Q: What does optB88-vdW give for monoclinic ZrSnN2Cl2 [C2/m]?
A: The volume per atom is 18.1 Å³/atom.

Task: estimate the PET-OMAD-S+D3(BJ) (machine-learned potential) result for rhombohedral ordered In0.5Ga0.5Se [R3m].
Answer: volume per atom 25.0 Å³/atom

Task: estimate the LAK result for CuAu-I Al0.5In0.5As.
Answer: volume per atom 26.5 Å³/atom

Q: What does MACE-MPA-0 (machine-learned potential) give for VWSi4 [C2/m]?
A: The volume per atom is 13.2 Å³/atom.

Q: What does MACE-MPA-0 (machine-learned potential) give for L10 IrV [P4/mmm]?
A: The volume per atom is 13.8 Å³/atom.
Experiment gives IrV (P4/mmm) a volume of 14.00 Å³/atom (diffraction).

Task: estimate the PBE result for BC8 Si.
Answer: volume per atom 18.5 Å³/atom
In the lab, it shows a volume of 18.26 Å³/atom (diffraction).

Q: What does SevenNet-0 (machine-learned potential) give for rhombohedral Ta-V-Co-Ni compound TaV2Co6Ni3 [R-3m]?
A: The volume per atom is 11.4 Å³/atom.

Q: What does LAK give for tetragonal ordered PbS0.5Se0.5 [P4/nmm]?
A: The volume per atom is 29.7 Å³/atom.